Formula, Symmetry, Theory, Remark, Result, experiment
orthorhombic CrOCl, Pmmn, r2SCAN+U+rVV10, -, bulk modulus 50 GPa, "bulk modulus = 29 GPa (orthorhombic FeOCl-type layered ambient phase, single crystal, single-crystal x-ray diffraction in diamond anvil cell)"
pyrochlore La2Hf2O7, -, r2SCAN, -, highest phonon at Γ with LO-TO splitting 756 cm⁻¹, -
tetragonal CsAuCl3 perovskite, -, HSE06, -, formation energy -1.14 eV per atom, -
orthorhombic RhGe, Pnma, revPBE, -, volume 15.7 Å³ per atom, volume = 15.01 Å³/atom (diffraction)
rhombohedral K2Mg(CO3)2, R-3m, LDA, -, bulk modulus 74 GPa, "bulk modulus = 57 GPa (single crystal, synchrotron single-crystal XRD in a diamond-anvil cell)"
Mo, -, SCAN, -, elastic constant C33 504 GPa; elastic constant C44 107 GPa; elastic constant C66 107 GPa, "C44 = 110 GPa (bcc, single crystal, 298 K)"
calomel (HgCl), -, r2SCAN+D3, the highest polar mode's, TO phonon at Γ 227 cm⁻¹, -
marcasite-type OsAs2, -, r2SCANh, -, volume 16.9 Å³ per atom, "volume = 16.66 Å³/atom (298 K, diffraction)"
Cs2AgBiBr6, Fm-3m, SCAN, -, lattice constant a 11.297 Å, a = 11.271 Å
X2-Y2SiO5, C2/c, HSE06, -, lattice constant a 14.402 Å; lattice constant b 6.758 Å; lattice constant c 10.442 Å; cell angle β 122.14 degrees, "a = 14.406, b = 6.728, c = 10.421 Å (diffraction, on the paper's own axes)"
perovskite KCuF3, I4/mcm, PBE+D3, -, formation energy -2.10 eV per atom, -
orthorhombic TbMnO3, Pnma, rev-vdW-DF2, without LO-TO splitting, highest zone-center phonon 626 cm⁻¹, "highest zone-centre phonon = 612.2 cm⁻¹ (powder, polarized micro-Raman at room temperature)"
rhombohedral NaInO2, R-3m, r2SCAN+rVV10, -, theoretical band gap 2.70 eV, "band gap = 3.9 eV (rhombohedral delafossite, powder, diffuse reflectance spectroscopy)"
orthorhombic LiEuPSe4, Ama2, B3LYP, -, lattice constant a 9.540 Å; lattice constant b 10.306 Å; lattice constant c 8.592 Å, "a = 10.559, b = 10.415, c = 6.492 Å (crystal structure refinement, on the paper's own axes)"
BaLa2In2Se7, Pbam, AM05, -, volume 27.1 Å³ per atom, -
monoclinic KLuW2O8, C2/c, r2SCANh, -, Debye temperature 318 K, "Debye temperature = 303 K (calorimetric, T^3 term of the low-temperature heat capacity)"
Cu2SnS3, Cc, PBE, -, formation energy -0.34 eV per atom, "formation enthalpy = -263.8 kJ/mol (powder, measured enthalpy of 2CuS + SnS reaction)"
monoclinic V6O13, C2/m, revPBE, -, bulk modulus 129 GPa, -
monoclinic Eu2O2(SO4), C2/c, r2SCANh, -, theoretical least direct gap 1.73 eV, -
orthorhombic LiInS2, Pna21, MS2, -, volume 22.7 Å³ per atom, volume = 22.43 Å³/atom (diffraction)
yellow InCl, -, HSE06+D3, -, volume 27.9 Å³ per atom, volume = 29.56 Å³/atom (diffraction)
BaNd2CuO5, P4/mbm, revPBE, -, electronic permittivity 5.57, -
tetragonal Li2PbGeS4, I-42m, B3LYP, -, lattice constant a 6.509 Å; lattice constant c 8.337 Å, "a = 6.522, c = 7.76 Å"
NaAlGe, P4/nmm, PBEsol, -, volume 21.0 Å³ per atom, volume = 21.46 Å³/atom (diffraction)
B20 MnSi, P213, revPBE+D3, -, spin moment of Mn 0.94 μB, "ordered moment = 0.4 μB (B20, for Mn, approximate, helical ordered state)"
monoclinic LaVI5O16, P21/c, PBE0, -, magnetic moment 0.04 μB per atom, -
orthorhombic Ba3Tb2P4S16, Pbcn, revPBE+D3, -, lattice constant a 18.859 Å; lattice constant b 10.151 Å; lattice constant c 12.484 Å, "a = 19.113, b = 10.261, c = 12.616 Å (293 K, diffraction, on the paper's own axes)"
marcasite FeTe2, Pnnm, HSE06+D3, -, theoretical least direct gap 1.59 eV, -
barite-type KClO4, -, revPBE+D3, -, lattice constant a 8.969 Å; lattice constant b 5.772 Å; lattice constant c 7.379 Å, "a = 8.768, b = 5.624, c = 7.204 Å (120 K, diffraction, on the paper's own axes)"
CdCl2-type NiI2, -, BLYP, it relaxed far from the starting structure, volume 56.9 Å³ per atom, -
monoclinic KClO3, P21/m, HSE06+D3, -, lattice constant a 4.611 Å; lattice constant b 5.551 Å; lattice constant c 6.874 Å; cell angle β 107.82 degrees, "a = 4.657, b = 5.591, c = 7.099 Å (single crystal, single-crystal X-ray diffraction, on the paper's own axes)"
rock-salt KI, -, HSE06, -, lattice constant a 7.147 Å, "a = 7.066 Å (fcc, 298 K)"